DFT results

Formula	Space group	Functional	Remark	Result	experiment
δ-MoN	P63mc	DFT (r2SCAN)	-	degree of current spin polarization (negative when minority-spin dominated) 0.00 %; ħω_p (minimum over directions) 3.25 eV; max. eigenvalue of the ωp tensor 3.60 eV; resistivity–mean free path product 17.9 10⁻¹⁶ Ω m²; resistivity–mean free path product along the most favorable axis 17.6 10⁻¹⁶ Ω m²; resistivity–mean free path product along the least favorable axis 18.6 10⁻¹⁶ Ω m²	-
Fe7InN2	Fm-3m	Meep, on r2SCAN	-	photomask dense-line image contrast 92.6 %; two-pitch best-focus delta of the mask 9.5 nm	-
beta-AuSe	C2/m	HSE06 with spin-orbit coupling	-	signed inversion gap at the HSE06 level (positive if normal, negative if inverted) 1.24 eV; HSE06 band gap including spin–orbit coupling 0.00 eV; HSE06 topological band gap 0.00 eV	-
trigonal BaBi2O6	P-31m	r2SCANh	without LO-TO splitting	highest-frequency Γ mode without LO–TO splitting 591 cm-1	-
monoclinic Cu2MgSiSe2S2	C2	r2SCAN+rVV10	-	net magnetization 0.0 μB/atom	-
rhombohedral BaSiF6 (barium fluosilicate)	R-3m	DFT (r2SCAN)	-	V/N 13 Å^3/atom	volume = 13.08 Å³/atom (diffraction)
Fe4Ni5Zn	P4/mmm	DFT (r2SCAN)	-	density ρ 8.59 g cm⁻³; energy relative to competing phases 13 meV per atom; cohesive energy 4.46 eV per atom; electronic density of states at the Fermi level N(EF) 0.57 per eV per atom	-
orthorhombic ordered CdSe0.75S0.25	Pmm2	r2SCAN+rVV10	-	calculated E_gap 1.1 eV	-